First-principles data

| Compound | Space group | Case | Method | Remark | Result | experiment |
|---|---|---|---|---|---|---|
| YZrBi | I4/mmm, tetragonal | same cell size and shape as ScZrBi | PET-OMAD-S (machine-learned potential) | without LO-TO splitting | highest-frequency Γ mode without LO–TO splitting 210 cm⁻¹ | - |
| YInSTe | R3m, rhombohedral | - | PET-MAD-S 1.6 (machine-learned potential) | - | atomic volume 30.2 Å^3/atom | - |
| Hf2ZrCo3Zn3In3 | Imm2, orthorhombic | - | hybrid DFT (HSE06) | - | atomic volume 16.0 Å^3/atom | - |
| AgCu2PS4 | Pmn21, orthorhombic | +1.6% uniaxial strain parallel to [010] | r²SCANh | - | calculated bandgap 2.27 eV | - |
| TaCoNi | Imma, orthorhombic | - | DFT (LDA) | doubtful: it includes the strain energy of another functional's geometry | E_f -0.29 eV/atom | - |
| hexagonal-diamond germanium | P63/mmc, hexagonal | -2% uniaxial strain parallel to [1-100] | MACE-MPA-0 (machine-learned potential) | without LO-TO splitting | highest-frequency Γ mode without LO–TO splitting 278 cm⁻¹ | unstrained Ge (4-layer polytype, P63/mmc): highest zone-centre phonon = 299 cm⁻¹ (powder, Raman) |
| Pt2CuAl | Fm-3m | - | DFT (LDA) | - | atomic volume 13.3 Å^3/atom | - |
| AuGaTe2 | I-42d, tetragonal | +3.6% uniaxial strain parallel to [110] | DFT (LDA) | - | frequency of the lowest Γ-point optical mode (negative values denote imaginary frequencies) 18.45 cm⁻¹ | - |
| Hf2SnS4TeSe | Cm, monoclinic | - | rVV10 | without LO-TO splitting | highest-frequency Γ mode without LO–TO splitting 304 cm⁻¹ | - |
| Sr2MgZn | R3m | - | hybrid DFT (HSE06) | - | frequency of the lowest Γ-point optical mode (negative values denote imaginary frequencies) 70.85 cm⁻¹ | - |
| CdPbSeTe | P3m1, trigonal | under 1.5 GPa pressure | PET-OMat-S+D3(BJ) (machine-learned potential) | - | frequency of the lowest Γ-point optical mode (negative values denote imaginary frequencies) 17.50 cm⁻¹ | - |
| zirconium diselenide (ZrSe2) | P21/m, monoclinic | - | MS0 | - | atomic volume 23.8 Å^3/atom | - |
| TiMo5 | Cmmm, orthorhombic | same cell size and shape as VMo5 | r²SCAN+rVV10 | - | electronic density of states near the Fermi level (within about 0.2 eV) 0.430 states/eV per atom | - |
| ditungsten nitride (W2N) | P63/mmc, hexagonal | - | DFT (PBEsol) | without LO-TO splitting | highest-frequency Γ mode without LO–TO splitting 579 cm⁻¹ | - |
| SiO2 | C2 | -1.6% biaxial strain in the (010) plane | GW (G0W0@HSE06) | - | calculated bandgap 9.31 eV | unstrained SiO2 (amorphous, fused silica): band gap = 9.0 eV (298 K) |
| ScAl2Si | I-4m2, tetragonal | - | DFT (PBEsol) | - | electronic density of states near the Fermi level (within about 0.2 eV) 0.343 states/eV per atom; ⟨vF⟩ 6.305 10⁵ m/s; Hill-averaged shear modulus GH 78.31 GPa; Young's modulus (Voigt–Reuss–Hill average) 185.2 GPa; elastic stiffness constant C11 171.2 GPa; elastic stiffness constant C12 78.79 GPa | - |
| ZnV2N4 | Fd-3m | on the lattice of ZnTa2N4 | DFT (r2SCAN) | - | average distance from each atom to its closest neighbor 2.066 Å; avg. NN distance at the V site (6 neighbors) 2.057 Å | - |
| calcite CaCO3 | R-3c | +1.5% biaxial strain in the (10-10) plane | PET-MAD-S 1.6 (machine-learned potential) | - | directionally averaged lattice thermal conductivity κL at 300 K 3.484 W m-1 K-1; κph(300 K) perpendicular to the c axis 3.421 W m-1 K-1; c-axis component of the lattice thermal conductivity tensor at 300 K 3.610 W m-1 K-1; isotropic average of the lattice thermal conductivity tensor at 300 K in the absence of isotopic disorder 3.505 W m-1 K-1 | unstrained CaCO3 (calcite, R-3c): thermal conductivity = 3.57 W/(m K) (polycrystal, 298 K, average over crystal orientations), thermal conductivity = 3.47 W/(m K) (single crystal, in the basal plane, 273 K), thermal conductivity = 5.5 W/(m K) (along c, 273 K) |
| HfRuIrIn | F-43m, cubic | - | DFT (r2SCAN) | - | atomic volume 16.6 Å^3/atom | - |
| Ba2GdTaO6 | Fm-3m | - | PBEsol+SOC | - | calculated bandgap 2.92 eV | - |
| ZrHfN2 | R-3m | - | PET-OMAD-S (machine-learned potential) | - | atomic volume 11.6 Å^3/atom | - |
| NbFeIrNi | P2/m, monoclinic | - | hybrid DFT (HSE06) | - | total magnetic moment per atom 0.48 Bohr magnetons per atom | - |
| Fe9Ge | C2/m, monoclinic | under 5 GPa pressure | HISS | - | total magnetic moment per atom 2.46 Bohr magnetons per atom | - |
| RbCaAt3 | P63/mmc, hexagonal | - | PET-MAD-S 1.6 (machine-learned potential) | - | E_f -1.69 eV/atom | - |
| YAu5 | P-62m, hexagonal | - | DFT (PBEsol) | doubtful: the average over energy may be far from the value at the Fermi level itself, and can even change the other way | electronic density of states near the Fermi level (within about 0.2 eV) 0.444 states/eV per atom | - |
| Zr3C2P | P63/mmc, hexagonal | - | hybrid DFT (HSE06) | - | electronic density of states near the Fermi level (within about 0.4 eV) 0.207 states/eV per atom | - |
| Ta3Ru4Al | Cmmm | - | hybrid DFT (HSE06) | - | calculated bandgap 0.00 eV | - |
| LiFeSn2O6 | R3 | - | vdW-DF-cx+U | not the ground state | conduction-band effective mass 2.04 m0 | - |
| GaGeO3 | P-31m | - | DFT (PBEsol) | - | Hill-averaged shear modulus GH 57.94 GPa; Young's modulus (Voigt–Reuss–Hill average) 151.1 GPa; elastic stiffness constant C11 280.4 GPa; elastic stiffness constant C12 97.63 GPa; elastic stiffness constant C13 68.07 GPa | - |
| KNaMg2Bi2 | P4mm, tetragonal | - | LAK | doubtful: the gap is so narrow that the bands may be inverted | conduction-band effective mass 0.04 m0 | - |
| Co3Pt6Ni2Pd | P-1, triclinic | - | EAM (force field) | - | compression modulus 237 GPa | - |
| K3RbI4 | Cmmm, orthorhombic | - | DFT (PBEsol) | without LO-TO splitting | highest-frequency Γ mode without LO–TO splitting 121 cm⁻¹ | - |